SrZn2GaGe (Fmm2) by r2SCAN → atomic volume 20.0 Å^3/atom
MgHgS2 (R-3m) by r2SCAN → enthalpy of formation -0.88 eV/atom
L12-ordered Pt3Cu by PBEsol → atomic volume 14.2 Å^3/atom
MgGeZn3O5 (Imm2), lattice parameters set to MgCdZn3O5 values by r2SCAN → calculated smallest direct gap 1.301 eV
Ca4NPTe (Cmcm) by LDA → atomic volume 23.0 Å^3/atom
NiCuSb2 (P-3m1), -2% biaxial strain in the (11-20) plane by CHGNet 0.3.0 (machine-learned potential) → atomic volume 18.4 Å^3/atom [experiment: unstrained NiCuSb2 (P-3m1): volume = 18.26 Å³/atom (diffraction)]
CsCl-type AlIr by LDA → density of states within about 0.4 eV of the Fermi energy 0.334 states/eV per atom
yttrium orthoniobate (C2/m) by HSE12 → calculated energy band gap 5.35 eV [experiment: YNbO4 (C2/c): band gap = 4.1 eV (powder, absorption edge and luminescence excitation)]
Ti4ZnPd (Cmmm) by HISS → Voigt–Reuss–Hill shear modulus 69.08 GPa, VRH Young's modulus 178.8 GPa, Poisson's ratio (Voigt–Reuss–Hill average) 0.294, polycrystalline longitudinal sound velocity 6.128 km/s, S-wave velocity of the polycrystalline material 3.311 km/s, Debye temperature from elastic wave velocities 437.1 K
carbon ditelluride (Pa-3), at 6 gigapascals by r²SCAN+D3(BJ) → atomic volume 26.2 Å^3/atom
Cu2Ga3 (P-3m1), +1.5% uniaxial deformation along [0001] by PBEsol → atomic volume 14.9 Å^3/atom
Sc4Sb2AsTe (Cmmm) by HSE06 → B0 76 GPa
ScAgAu (I4mm) by PBEsol → atomic volume 17.9 Å^3/atom
SrAuAs (P-6m2), on the lattice of SrAuP by r2SCAN → density of states within about 0.2 eV of the Fermi energy 0.254 states/eV per atom, ⟨vF⟩ 4.171 10⁵ m/s
RuSi (P4/nmm), on the lattice of PtSi by MS2 → magnetization M 0.29 Bohr magnetons per atom
Li2BiSbO4 (P2/m) by r2SCAN → atomic volume 13.0 Å^3/atom
IrNiCu4 (P4/mmm) by PBEsol+DMFT → max. long-lived d moment (PM state) 0.219 μB, max. d-shell μ_inst 0.998 μB, m*/m_band 1.237
NbAlC (P4/nmm) by TM → enthalpy of formation -0.30 eV/atom
RbNa4CuO2Se (P4/mmm) by MACE-MPA-0 (machine-learned potential) (remark: without LO-TO splitting) → top zone-centre optical mode 631 1/cm
CrAg5 (Cmmm) by PBEsol (remark: doubtful) → maximum local spin moment 3.869 μB
YRh2B2 (Fddd) by PBEsol → atomic volume 14.0 Å^3/atom
Cs2NaIrCl6 (Fm-3m), +0.8% uniaxial deformation along [110] by rev-vdW-DF2 → atomic volume 27.5 Å^3/atom
In2Ga4AsP3Sb2 (C2) by HSE06 → calculated energy band gap 0.70 eV
Te4As3PI4 (P3m1), +2.4% uniaxial strain along [1-100] by r²SCAN+D3(BJ) → lowest ω_opt(Γ) (< 0 if imaginary) 54.68 1/cm